DFT results

[r2SCAN+SOC] YCoGa [P31m], Al substituting for Ga, 1 in 9 (remark: doubtful: the cells may differ in a second way, such as a distortion that only some of them made, so their differences needn't come from the stated change): density of electronic states g(E) within roughly 0.4 eV on either side of the Fermi level = 0.763 states/eV per atom
[r2SCAN+rVV10] LaZnC [C2/m], point defect Al_Zn, 1 in 8: density of electronic states g(E) within roughly 0.4 eV on either side of the Fermi level = 0.621 states/eV per atom
[HSE] Be3Zn3SeTe5 [P3m1], point defect Au_Be (site 1 of 3), 1 in 9: calculated widest DOS gap near the Fermi level EF = 1.826 eV, calculated electronic gap between occupied and empty levels = 0.000 eV
[r²SCAN] AgCuIn4 [Fmmm]: density of electronic states g(E) within roughly 0.4 eV on either side of the Fermi level = 0.344 states/eV per atom
[GGA-PBEsol] Cs2BaSn2S4 [C2/m]: calculated min. direct gap = 0.998 eV
[PET-OMAD-S (machine-learned potential)] Pb2SeS [P4/mmm], point defect Cl_Se, under +0.75% of biaxial strain in the (001) plane, 1 in 8: energy of substitution = -0.42 eV
[HSE] NbV3O8 [Pm]: magnetic moment per atom = 0.33 Bohr magnetons per atom
[GGA-PBEsol] Pb5SnTe6 [C2/m] (remark: doubtful): electron effective mass m* = 0.12 m_e
[HSE] Cs2UBr6 [Fm-3m] (remark: doubtful): calculated widest DOS gap near the Fermi level EF = 3.050 eV
[DFT-LDA] V4Rh5 [I4/mmm]: density of electronic states g(E) within roughly 0.2 eV on either side of the Fermi level = 1.222 states/eV per atom
[AM05] BiSF [P63mc], point defect S_i (q = 0), 24-atom cell, from the pure elements (remark: doubtful: it includes the strain energy of another functional's geometry): E_form = 1.10 eV
[r2SCAN+rVV10] PdNi2Ge2 (010) surface [Pm], 5.5 Å film: electron work function = 4.85 eV
[OFR2] As2Se3 [C2/m], point defect C_As (3-fold site), 1 in 12 (remark: doubtful: it includes the strain energy of another functional's geometry): energy of substitution = 3.13 eV
[SevenNet-0 (machine-learned potential)] MgLa3Bi5 [P63/mcm], Pb substituting for Bi (8-fold site), 1 in 20: energy of substitution = 0.33 eV
[r²SCAN] Rb4CdZnSn2 [C2/m], point defect Cu_Zn, 1 in 4: energy of substitution = 0.96 eV
[HISS] LaPtI [P-3m1], 2D sheet, 2 layers: EA = 3.92 eV
[GGA-PBEsol] CoNi4 [C2/m]: average volume per atom = 10.4 Å^3/atom
[r²SCAN] Mn5NiS8 [I-4m2], point defect Co_Mn (6-fold site), 1 in 10: density of electronic states g(E) within roughly 0.4 eV on either side of the Fermi level = 0.502 states/eV per atom, spin polarization around the Fermi energy = 25.99 %, total spin moment ms of the cell = 12.89 Bohr magnetons, maximum spin magnetic moment on a single atom = 3.732 Bohr magnetons
[SevenNet-0 (machine-learned potential)] Ti2CSb [R-3m], point defect O_i (q = 0), 28-atom cell, from the pure elements: E_form = -2.00 eV
[r²SCAN] Rb2PdSSe [Cmc21] (remark: doubtful): directional harmonic mean hole mass ⟨1/mh*⟩⁻¹ = 1.484 m_e
[HSE] ScURe4 [P63mc]: calculated band gap = 0.00 eV
[r²SCAN] Rb4KH5 [R-3m], point defect Ba_Rb (site 2 of 2), 1 in 12: energy of substitution = 0.26 eV
[HSE] LaCu5 [F-43m], neutral Cu vacancy (16-fold site), 24-atom cell: density of electronic states g(E) within roughly 0.4 eV on either side of the Fermi level = 0.369 states/eV per atom
[rev-vdW-DF2] HfZrTiTe6 [Cm]: density of electronic states g(E) within roughly 0.4 eV on either side of the Fermi level = 0.421 states/eV per atom
[GGA-PBEsol] Rb2PdF2Cl2 [Cmmm], point defect Cl_i (q = 0), 28-atom cell (remark: doubtful: the result may have an error that comes from the set-up or the analysis): calculated widest DOS gap near the Fermi level EF = 0.730 eV
[OFR2] Sr2Rh3Pt [R-3m], point defect v_Rh (q = 0), 24-atom cell: density of electronic states g(E) within roughly 0.4 eV on either side of the Fermi level = 0.823 states/eV per atom
[GGA-PBEsol] Ti4Ru3Cu [Pmmm], point defect Ta_Ti (next to 4 Cu and 4 Ru), 1 in 16: density of electronic states g(E) within roughly 0.4 eV on either side of the Fermi level = 0.585 states/eV per atom
[DFT-LDA] Y2Ni3B6 (010) surface [Cmmm], 12.9 Å film: electron work function = 3.37 eV
[r²SCAN] Pd3AuZn4 [P4/mmm], point defect Hg_Au, 1 in 4: density of electronic states g(E) within roughly 0.4 eV on either side of the Fermi level = 0.279 states/eV per atom
[DFT-LDA] FeSi2 [Cmce], point defect Au_Fe (site 2 of 2), 1 in 8 (remark: doubtful): total spin moment ms of the cell = 0.001 Bohr magnetons, maximum spin magnetic moment on a single atom = 0.000 Bohr magnetons
[rVV10] CoC4N2H8O4 [C2/m], sheet, 2 layers: ionization potential (IP) = 4.83 eV
[r²SCAN] GdB4 [P4/mbm]: density of electronic states g(E) within roughly 0.4 eV on either side of the Fermi level = 0.125 states/eV per atom, spin polarization around the Fermi energy = -15.53 %, maximum spin magnetic moment on a single atom = 6.996 Bohr magnetons [expt.: ordered moment 7.14 μB (for Gd, give or take 0.17, at 2.2 K, by spherical neutron polarimetry, on a single crystal)]